Computed values

Q: What does DFT (PBEsol) give for monoclinic K2Hg2STeSe [Cm, no. 8] (remark: doubtful)?
A: The volume is 31.3 A^3/atom.

Q: What does PET-OMat-S (machine-learned potential) give for GeSeTe [I212121]?
A: The volume is 32.9 A^3/atom.

Q: What does r2SCAN meta-GGA give for rhombohedral KCd2Hg2Sb3 [R-3m, no. 166]?
A: The volume is 32.2 A^3/atom.

Task: estimate the PET-OMat-S+D3(BJ) (machine-learned potential) result for monoclinic CuBi2S3F [P21/m, no. 11] (-1% uniaxial deformation along [010]).
Answer: volume 19.5 A^3/atom

Task: estimate the HSE06 hybrid DFT result for monoclinic AgZnBi [C2/m, no. 12] (under biaxial strain of +1.2% in the (010) plane).
Answer: volume 23.3 A^3/atom

Task: estimate the r2SCAN meta-GGA result for rhombohedral AgAu3Ga4O8 [R-3m, no. 166].
Answer: volume 12.0 A^3/atom

Q: What does r2SCAN meta-GGA give for orthorhombic Cd2MgSe3 [Immm, no. 71]?
A: The volume is 22.3 A^3/atom.

Task: estimate the r2SCAN meta-GGA result for tetragonal Tl2AsBi [I-42d, no. 122] (under biaxial strain of +1.2% in the (110) plane).
Answer: volume 36.1 A^3/atom

Q: What does AM05 give for cubic potassium metaniobate?
A: The volume is 13.0 A^3/atom.
Measurements on KNbO3 (P4mm) find a volume of 12.98 Å³/atom (diffraction).

Task: estimate the DFT (PBEsol) result for rhombohedral PtNi2Ge4 [R-3m, no. 166] (under biaxial strain of +1.2% in the (0001) plane).
Answer: volume 15.4 A^3/atom

Q: What does r²SCAN+D3(BJ) give for monoclinic In3GaS4 [Cm, no. 8] (under biaxial strain of -2% in the (100) plane)?
A: The volume is 24.5 A^3/atom.

Task: estimate the PET-MAD-S 1.6 (machine-learned potential) result for orthorhombic LaPS [Pnma, no. 62] (+3% uniaxial deformation along [100]).
Answer: volume 24.0 A^3/atom

Q: What does r2SCAN meta-GGA give for delafossite AgAlO2 [R-3m] (-2.4% uniaxial strain along [1-100])?
A: The volume is 10.8 A^3/atom.
Experimentally, unstrained AgAlO2 (P63/mmc) has a volume of 11.09 Å³/atom (diffraction).

Q: What does DFT (PBEsol) give for orthorhombic Au7Cu2In2 [Immm, no. 71] (under biaxial strain of +1.5% in the (001) plane)?
A: The volume is 17.6 A^3/atom.

Q: What does r²SCAN+D3(BJ) give for 1T-hafnium(IV) selenide?
A: The volume is 25.1 A^3/atom.

Q: What does TPSS give for tetragonal VNbO4 [P-4m2, no. 115]?
A: The volume is 10.2 A^3/atom.